{"compound": "In2Si2O7", "space_group": "C2/m", "system": "+1% biaxial strain in the (001) plane", "method": "PBE", "calculated minimum direct energy gap [eV]": 2.883}
{"compound": "TiSiC2", "space_group": "Cm", "system": "-0.8% biaxial strain in the (001) plane", "method": "r²SCAN", "calculated minimum direct energy gap [eV]": 1.233}
{"compound": "Pb2TiSnO6", "space_group": "P4/mmm", "system": "on the lattice of Ba2TiSnO6", "method": "mBJ", "calculated minimum direct energy gap [eV]": 2.801}
{"compound": "Zn2NBr", "space_group": "P3m1", "system": "on the lattice of Zn2NI", "method": "PBE+D3(BJ)", "calculated minimum direct energy gap [eV]": 0.153, "measured": "unstrained Zn2NBr (Pna21): band gap = 3.28 eV"}
{"compound": "PbSb2O6-type calcium metaantimonate", "method": "LDA", "calculated minimum direct energy gap [eV]": 3.099}
{"compound": "HfZr3O8", "space_group": "Pmm2", "method": "HSE06@PBE", "calculated minimum direct energy gap [eV]": 6.311}
{"compound": "InGaO3", "space_group": "R-3", "system": "+3.6% biaxial strain in the (0001) plane, other dimensions held", "method": "HSE06@PBE", "calculated minimum direct energy gap [eV]": 2.440, "measured": "unstrained InGaO3 (β-Ga2O3 type, C2/m): band gap = 3.3 eV (approximate)"}
{"compound": "CdSnO2", "space_group": "P4/nmm", "method": "HSE06", "calculated minimum direct energy gap [eV]": 1.842}
{"compound": "ordered W0.5Mo0.5S2", "space_group": "R3m", "system": "-2.4% biaxial strain in the (0001) plane", "method": "PBE+D3(BJ)", "calculated minimum direct energy gap [eV]": 1.872, "measured": "unstrained W0.5Mo0.5S2 (alloy, P63/mmc): smallest direct gap = 1.85 eV (photoluminescence)"}
{"compound": "In3GaAl2P6", "space_group": "P3m1", "system": "+3.38% shear strain between [11-20] and [0001]", "method": "HSE06@PBE", "calculated minimum direct energy gap [eV]": 1.594}
{"compound": "wurtzite gallium mononitride", "space_group": "P63mc", "system": "+1.5% uniaxial strain along [11-20], other dimensions held", "method": "HSE06@PBE", "calculated minimum direct energy gap [eV]": 3.068, "measured": "unstrained GaN (wurtzite, P63mc): band gap = 3.4 eV (optical)"}
{"compound": "thortveitite-type scandium pyrosilicate", "method": "HSE06", "calculated minimum direct energy gap [eV]": 6.509}
{"compound": "ordered TiS1.75Se0.25", "space_group": "Pm", "system": "on the lattice of Sn4S7Se", "method": "PBE", "calculated minimum direct energy gap [eV]": 0.545}
{"compound": "Hf2SnO6", "space_group": "P-3m1", "method": "vdW-DF2", "calculated minimum direct energy gap [eV]": 3.104}
{"compound": "Sn3SSe5", "space_group": "P3m1", "method": "LDA", "calculated minimum direct energy gap [eV]": 0.649, "measured": "Sn3SSe5 (alloy, P-3m1): optical gap = 1.41 eV (300 K, piezoreflectance)"}
{"compound": "Tl2CdSe2O6", "space_group": "R-3m", "system": "on the lattice of K2CdSe2O6", "method": "PBE0@PBE", "calculated minimum direct energy gap [eV]": 4.811}
{"compound": "Cd2ZnTe3", "space_group": "P3m1", "method": "PBE0@PBE", "remark": "doubtful: differences from other cells or methods may come from unequal k-meshes, smearings or other settings", "calculated minimum direct energy gap [eV]": 2.048}
{"compound": "ordered In0.125Ga0.875Se", "space_group": "P3m1", "method": "PBE+D3(BJ)", "calculated minimum direct energy gap [eV]": 0.660}
{"compound": "Tl4TiSnF12", "space_group": "P-3m1", "method": "PBE", "calculated minimum direct energy gap [eV]": 3.711}
{"compound": "manganese thiophosphate (MnPS3)", "space_group": "C2/m", "system": "-1.5% uniaxial strain along [010]", "method": "rev-vdW-DF2", "calculated minimum direct energy gap [eV]": 0.999, "measured": "unstrained MnPS3 (layered MPS3 structure, C2/m): band gap = 2.94 eV (5 K, optical)"}
{"compound": "MgO", "space_group": "Fm-3m", "system": "at 6 GPa", "method": "r²SCAN", "calculated minimum direct energy gap [eV]": 6.070, "measured": "MgO (magnesia, Fm-3m) at ambient pressure: band gap = 7.8 eV"}
{"compound": "1T-titanium disulphide", "method": "r²SCAN", "calculated minimum direct energy gap [eV]": 0.701}
{"compound": "LiCu3O2", "space_group": "R-3m", "system": "at 2.5 GPa", "method": "HSE03", "calculated minimum direct energy gap [eV]": 2.470}
{"compound": "spinel Sc2CdSe4", "method": "PBEsol", "calculated minimum direct energy gap [eV]": 0.335}